With DFT (LDA), we obtain for Al₃P₂As (space group No. 156) (uniaxial strain ∥ [0001]: -1.5%) (remark: without LO-TO splitting) a highest Γ-point phonon frequency of 449 cm-1.

Calculations on δ-AuSn (space group P63/mmc) (+2% uniaxial strain along [11-20], other dimensions held) with DFT (r2SCAN) (remark: without LO-TO splitting) yield a highest Γ-point phonon frequency of 153 cm-1.

With PET-OMAD-S (machine-learned potential), we obtain for Hf₃VC₂N₂ (space group No. 156) (remark: without LO-TO splitting) a highest Γ-point phonon frequency of 659 cm-1.

Calculations on EuCo₃Ag₂ (space group No. 191) with PET-OMat-S (machine-learned potential) (remark: without LO-TO splitting) yield a highest Γ-point phonon frequency of 240 cm-1.

With PET-OMat-S (machine-learned potential), we obtain for SnF2 (space group P41212) (-0.8% uniaxial strain along [100]) (remark: without LO-TO splitting) a highest Γ-point phonon frequency of 408 cm-1.

Calculations on B₃AlP₂As₂ (space group No. 8) with GFN1-xTB (tight binding) (remark: without LO-TO splitting) yield a highest Γ-point phonon frequency of 700 cm-1.

With r2SCAN+D3(BJ)-ATM, we obtain for rutile SnO₂ (space group No. 136) (applied [100]–[001] shear of +2.25%) (remark: without LO-TO splitting) a highest Γ-point phonon frequency of 770 cm-1. In experiments on unstrained SnO2 (rutile, P42/mnm), the highest zone-centre phonon is 779.2 cm⁻¹ (powder, Raman).

Calculations on ordered Na₀.₅Li₀.₅Se (space group No. 194) with SevenNet-l3i5 (machine-learned potential) (remark: without LO-TO splitting) yield a highest Γ-point phonon frequency of 270 cm-1.